Crystal & Symmetry & Case & Functional & Remark & Result & observed \\
\hline
HfNiAl & P-62m, No. 189 & - & WC & - & computed electronic band gap 0.0 eV & - \\
PtNi3Cu2Al4 & P3m1, No. 156 & - & DFT-PBEsol & - & formation enthalpy -0.4 eV per atom & - \\
LaYTi2O6 & P4/mmm, No. 123 & - & DFT-PBE & - & formation enthalpy -3.1 eV per atom & - \\
BaB2SnO6 & R-3, No. 148 & - & WC & - & computed min. direct gap 3.866 eV & - \\
In2GaAlO6 & P-6m2, No. 187 & sheared by +3% between the [0001] and [11-20] axes & DFT-PBE & - & nearest-neighbor distance averaged over all atoms 1.981 Å; shortest Al–neighbor distance in the first coordination shell 1.888 Å; longest Al–neighbour distance in the first coordination sphere 1.922 Å & - \\
CoNi3Si4 & Pm & +3% biaxial strain in the (010) plane & DFT-PBEsol & - & volume per atom 12 Å3/atom & - \\
LaIn2N3 & P-3m1, No. 164 & 17% unlike-species pairs, P3m1 ordering & PET-OMAD-S (machine-learned potential) & - & volume per atom 14 Å3/atom & - \\
orthorhombic tridymite (silica) & C2221, No. 20 & +2% isotropic strain within the (001) plane & BKS (force field) & - & volume per atom 15 Å3/atom & unstrained SiO2 (C2221): volume 15.08 Å³/atom (diffraction) \\
AuCuSn2 & P-3m1 & +1.5% biaxial strain in the (0001) plane & PET-OMat-S (machine-learned potential) & - & E(ε) − E(0) 3.525 meV/atom; mean in-plane stress (negative in compression) 1.745 GPa & - \\
KNaTaNbO6 & Pmmm, No. 47 & -2.4% isotropic strain within the (100) plane & DFT-PBEsol & - & E(ε) − E(0) 24.83 meV/atom; mean in-plane stress (negative in compression) -13.68 GPa & - \\
Zn2Ge & Fd-3m, No. 227 & - & DFT-PBE & doubtful: it includes the strain energy of another functional's geometry & formation enthalpy 0.2 eV per atom & - \\
h-boron nitride & - & - & DFT (LDA) & - & CBM effective mass 0.48 m_0 & - \\
SnPt2Se6 & - & sheet & DFT-HSE06 & - & computed electronic band gap 1.8 eV & - \\
LaYSc2O6 & P-3m1 & +0.75% biaxial strain in the (0001) plane & PET-OMat-S (machine-learned potential) & - & E(ε) − E(0) 1.134 meV/atom; mean in-plane stress (negative in compression) 1.647 GPa & - \\
tantalum pentoxide & Cmmm, No. 65 & - & GW (G0W0 from PBE) & - & computed min. direct gap 4.041 eV & Ta2O5 (Amm2): band gap 4.0 eV (powder, diffuse reflectance) \\
Cs2ClBr & Fm-3m & - & DFT-r2SCAN & without LO-TO splitting & highest-frequency Γ mode without LO–TO splitting 97 cm^-1 & - \\
HfCoNiSi2 & I-4m2, No. 119 & -2.4% isotropic strain within the (001) plane & revTPSS & - & volume per atom 13 Å3/atom & - \\
Li2HgI4 & I-4, No. 82 & - & revPBE+D3(BJ) & without LO-TO splitting & highest-frequency Γ mode without LO–TO splitting 350 cm^-1 & - \\
lead zirconate & P4mm, No. 99 & - & HSE06@PBE & - & computed electronic band gap 3.2 eV & - \\
MnNiO2 & P3m1 & - & DFT-PBE & doubtful & formation enthalpy -0.9 eV per atom & - \\
ordered PbS0.2Te0.8 & I4/mmm, No. 139 & +3% strain along the [100] axis, no transverse cell relaxation & DFT-PBE & - & computed electronic band gap 0.4 eV & - \\
rocksalt indium nitride & Fm-3m, No. 225 & - & DFT-PBEsol & - & bulk modulus B0 178 GPa & bulk modulus 163 GPa (rock-salt, high-pressure phase, zero-pressure value, energy-dispersive XRD) \\
Fe2Co2Ni3 & I4mm, No. 107 & - & PET-OMat-S (machine-learned potential) & - & elastic constant C44 112.3 GPa & - \\
TiWMoC2 & R3m & - & PET-OMat-S (machine-learned potential) & - & Hill shear modulus 117.5 GPa; modulus of elasticity (Hill average) 301.5 GPa; elastic constant C11 400.2 GPa; elastic constant C12 101.8 GPa; elastic constant C13 176.5 GPa; elastic constant C33 384.8 GPa & - \\
KCu2TaSe4 & Ama2, No. 40 & -2% isotropic strain within the (010) plane & DFT-PBEsol & - & E(ε) − E(0) 5.011 meV/atom & - \\
Sn3GeO8 & I-42m & - & DFT-PBEsol & - & volume per atom 11 Å3/atom & - \\
ordered Sn0.0625Ge0.5625Si0.375 & P3m1, No. 156 & uniaxial strain ε = +1% along [0001] & DFT-PBE & - & avg. transverse strain εT -0.210 % & - \\
MgLaTl & P-62m, No. 189 & - & DFT-PBEsol & - & volume per atom 28 Å3/atom & volume 28.07 Å³/atom (diffraction) \\
CaMg2Bi2 & P-3m1, No. 164 & - & DFT-r2SCAN & - & unit-cell parameter a 4.747 Å; c lattice constant 7.707 Å; ρ_calc 5.595 g cm⁻³; nearest-neighbor distance averaged over all atoms 2.996 Å & a = 4.73, c = 7.68 Å (Al2CaSi2 type, X-ray diffraction), density 5.8 g/cm³ (Al2CaSi2 type, direct density measurement) \\
Al2AsSb & R3m & +2% uniaxial strain along [11-20] & DFT-r2SCAN & - & avg. transverse strain εT -0.481 % & - \\
indium(I) bromide & - & sheet & DFT-PBE & - & VBM depth below vacuum 5.1 eV & - \\
ZrRuPtSi2 & I-4m2, No. 119 & - & DFT-PBE & - & density of states N(E) averaged over approximately EF ± 0.2 eV 0.385 states/eV per atom; direction-averaged ωp 4.821 eV; bare in-plane plasma frequency ωp,ab 4.234 eV; ωp ∥ c 5.819 eV; ρ0λ averaged over transport directions 13.18 10⁻¹⁶ Ω m²; ρ0λ within the basal plane 16.26 10⁻¹⁶ Ω m² & - \\